{"compound": "TiO2(B)", "space_group": "C2/m", "experiment": "TiO2 (anatase, I41/amd): hole mass 0.8 m_e", "method": "GLLB-SC", "hole mass (harmonic mean over directions) [m_e]": 4.163}
{"compound": "AsCuS2", "space_group": "P3m1", "method": "DFT (PBE)", "hole mass (harmonic mean over directions) [m_e]": 0.371}
{"compound": "Zn5S3Se2", "space_group": "R3m", "system": "+2.4% uniaxial strain along [1-100]", "method": "DFT (LDA)", "hole mass (harmonic mean over directions) [m_e]": 0.334, "energy relative to the unstrained cell [meV/atom]": 3.169, "uniaxial stress, positive in tension [GPa]": 2.253}
{"compound": "rock-salt LiCl", "system": "at a pressure of 6 GPa", "experiment": "LiCl (Fm-3m) at ambient pressure: melting point 883 K (evaluated literature value)", "method": "DFT (r2SCAN)", "hole mass (harmonic mean over directions) [m_e]": 1.169, "melting point [K]": 1623}
{"compound": "KF", "space_group": "Fm-3m", "system": "-1% strain applied along the [001] axis", "method": "DFT (PBEsol)", "remark": "doubtful", "hole mass (harmonic mean over directions) [m_e]": 2.654}
{"compound": "Na2OsO4", "space_group": "P-62m", "system": "-3.6% biaxial strain in the (0001) plane", "method": "GLLB-SC", "remark": "doubtful", "hole mass (harmonic mean over directions) [m_e]": 1.500}
{"compound": "CaSnZr2O6", "space_group": "P4/mmm", "method": "DFT (r2SCAN)", "remark": "doubtful", "hole mass (harmonic mean over directions) [m_e]": 1.565}
{"compound": "Sc2InAlO6", "space_group": "R3", "method": "mBJ", "remark": "doubtful", "hole mass (harmonic mean over directions) [m_e]": 2.215}
{"compound": "CsKHCl", "space_group": "P4mm", "system": "+2.4% strain applied along the [001] axis", "method": "DFT (PBEsol)", "remark": "doubtful", "hole mass (harmonic mean over directions) [m_e]": 1.123}
{"compound": "Mg2SnSiN4", "space_group": "C2", "system": "biaxially strained by +2.4% in the (001) plane", "method": "DFT (r2SCAN)", "hole mass (harmonic mean over directions) [m_e]": 4.314, "energy relative to the unstrained cell [meV/atom]": 12.01, "mean in-plane stress, positive in tension [GPa]": 6.613}
{"compound": "TiSiS4", "space_group": "P-4m2", "method": "r2SCAN+rVV10", "hole mass (harmonic mean over directions) [m_e]": 1.081, "shear modulus (Hill average) [GPa]": 17.57, "Young's modulus (Hill average) [GPa]": 44.32, "elastic constant C11 [GPa]": 129.2, "elastic constant C12 [GPa]": -0.83}
{"compound": "RbAgO", "space_group": "P4/nmm", "system": "fixed RbKO cell", "method": "revPBE+D3(BJ)", "remark": "doubtful", "hole mass (harmonic mean over directions) [m_e]": 3.068}
{"compound": "Ga2Al2As3Sb", "space_group": "Pm", "method": "DFT (LDA)", "remark": "doubtful", "hole mass (harmonic mean over directions) [m_e]": 0.300}
{"compound": "B2 TlBr", "experiment": "hole mass 0.7 m_e (cubic, polaron)", "method": "WC", "hole mass (harmonic mean over directions) [m_e]": 0.307}
{"compound": "Ge2ZrSnO6", "space_group": "R3m", "system": "+2% biaxial strain in the (10-10) plane", "method": "LAK", "remark": "doubtful", "hole mass (harmonic mean over directions) [m_e]": 2.256}
{"compound": "Pb2ZrTiO6", "space_group": "Imm2", "system": "applied [001]–[010] shear of +0.75%", "method": "DFT (PBE)", "hole mass (harmonic mean over directions) [m_e]": 0.526}
{"compound": "Hg2ZnTe3", "space_group": "C2", "system": "+1% uniaxial strain along [100]", "method": "DFT (LDA)", "remark": "doubtful", "hole mass (harmonic mean over directions) [m_e]": 0.481}
{"compound": "GeSSe", "space_group": "Pc", "method": "DFT (PBEsol)", "hole mass (harmonic mean over directions) [m_e]": 0.500, "energy relative to the I212121 order [meV/atom]": 0.653}
{"compound": "BaSrHf2O6", "space_group": "Pmm2", "system": "biaxially strained by +1% in the (100) plane", "method": "PBE+rVV10L", "remark": "doubtful", "hole mass (harmonic mean over directions) [m_e]": 1.252}
{"compound": "MgBiSbSe4", "space_group": "C2/m", "system": "uniaxially strained by +2% along [100], zero transverse strain", "method": "DFT (PBE)", "remark": "doubtful: the differences between the cells may be largely numerical noise or rounding", "hole mass (harmonic mean over directions) [m_e]": 0.742}
{"compound": "α-CsPbCl3", "method": "SCAN", "hole mass (harmonic mean over directions) [m_e]": 0.197}
{"compound": "ScN", "space_group": "P63/mmc", "system": "biaxially strained by +1.5% in the (0001) plane", "method": "DFT (PBE)", "hole mass (harmonic mean over directions) [m_e]": 0.348, "energy relative to the unstrained cell [meV/atom]": 5.717, "mean in-plane stress, positive in tension [GPa]": 4.505}
{"compound": "BiBr3", "space_group": "P-31m", "method": "PBE+D3", "hole mass (harmonic mean over directions) [m_e]": 1.147}
{"compound": "KYZr2O6", "space_group": "Amm2", "method": "DFT (LDA)", "hole mass (harmonic mean over directions) [m_e]": 1.642}
{"compound": "Mg3ZnS4", "space_group": "C2/m", "system": "-1.2% biaxial strain in the (010) plane", "method": "LAK", "remark": "doubtful", "hole mass (harmonic mean over directions) [m_e]": 0.738}
{"compound": "MgZn3O4", "space_group": "P3m1", "system": "-3.6% biaxial strain in the (0001) plane", "method": "DFT (PBEsol)", "remark": "doubtful: the differences between the cells may be largely numerical noise or rounding", "hole mass (harmonic mean over directions) [m_e]": 0.716}
{"compound": "KNaSbNbO6", "space_group": "F-43m", "system": "biaxially strained by +3% in the (110) plane", "method": "DFT (PBEsol)", "remark": "doubtful", "hole mass (harmonic mean over directions) [m_e]": 1.493}
{"compound": "LuBaPI2", "space_group": "P-6m2", "system": "at a pressure of 6 GPa", "method": "r2SCAN+rVV10", "hole mass (harmonic mean over directions) [m_e]": 0.243}
{"compound": "24R-SiC", "system": "at a pressure of 8 GPa", "experiment": "SiC (α, hexagonal, P63mc) at ambient pressure: hole mass 1 m_e", "method": "DFT (PBE)", "hole mass (harmonic mean over directions) [m_e]": 0.633}
{"compound": "TlI", "system": "2D sheet, biaxially strained in plane by +2%", "method": "WC", "hole mass (harmonic mean over directions) [m_e]": 0.395}
{"compound": "InGa3Al3As7", "space_group": "Cm", "system": "fixed InGa3Al3P7 cell", "method": "rSCAN", "hole mass (harmonic mean over directions) [m_e]": 0.243}
{"compound": "TaNbO5", "space_group": "Pmm2", "method": "DFT (PBEsol)", "hole mass (harmonic mean over directions) [m_e]": 1.902}